Computed values

Pt2Mo-type VNi2 by PBEsol → lattice constant a 2.502 Å, lattice constant b 3.523 Å, lattice constant c 7.519 Å, density 8.435 g/cm³, mean distance to the nearest neighbour 2.491 Å, shortest distance between two atoms 2.488 Å [experiment: a = 2.559, b = 3.549, c = 7.641 Å (diffraction, on the paper's own axes)]
Mg4PdZn(100) surface (#12), slab thickness = 20.1 Å by PET-OMat-S (machine-learned potential) → surface energy 0.66 J/m2
MgSn2GeO4 (#6) by r²SCAN+rVV10 → volume 16.2 Å³/atom
Si3H, sheet, with Br for the outermost H by LDA → theoretical band gap 0.76 eV
Hg2AsI (#160), Te at the As position, sublattice concentration 1/7 by SevenNet-0 (machine-learned potential) → substitution energy -0.43 eV
Bi4SeTe5, neutral Bi vacancy (next to 2 Se and 4 Te) in a sheet, 20-atom cell, from the pure elements by PBEsol (remark: doubtful: the cell, or its vacuum, may be too small for this result) → formation energy 2.14 eV
siderite (FeCO3), N at the O position, 16.7% N doping by PBEsol → lattice constant a 4.643 Å, lattice constant c 14.80 Å, mean distance from the doped site to its nearest neighbour 1.303 Å, change in volume per atom -1.201 %
InS (#194), two-dimensional crystal, 4 layers thick by HSE06@PBE → theoretical band gap 1.79 eV [experiment: bulk InS (β, orthorhombic, Pnnm): band gap 2.07 eV (indirect)]
Ni6TlAlN2 (#123) by PBEsol → formation energy -0.15 eV/atom
TeSe (C2), (100) surface, 16.7 Å film by PBE → electron affinity 4.70 eV
ordered W0.5Mo0.5(010) surface (#65), slab thickness = 13.5 Å by PW91 (remark: doubtful: it includes the strain energy of another functional's geometry) → surface energy 2.92 J/m2
CoNiGeSi, (001)-oriented film, about 9 Å thick, orientation given in the ordered crystal's axes, with ruthenium in place of the outermost cobalt by PBEsol → mean distance to the nearest neighbour 2.351 Å, height between the outermost atoms 8.170 Å, distance from a replaced site to the nearest atom of the rest of the film 2.369 Å
Li2TaNbS6 (#146) by LAK → theoretical band gap 1.19 eV
ordered PbS0.5Se0.5 (#123), neutral Se-on-Pb antisite (next to 2 S and 4 Se), 32 atoms/cell by PBEsol (remark: doubtful: the moment doesn't fit the electron count, so bands are partly filled on this k-mesh) → net spin moment of the cell 0.664 μB, largest spin moment on one atom 0.182 μB
MnBi, (10-10)-oriented film, roughly 11 Å in thickness, outermost Bi sites occupied by P by PBE → mean distance to the nearest neighbour 2.715 Å, height between the outermost atoms 8.646 Å, distance from a replaced site to the nearest atom of the rest of the film 2.564 Å
CsRbAgBiBr6 (#99) by PBEsol → volume 35.8 Å³/atom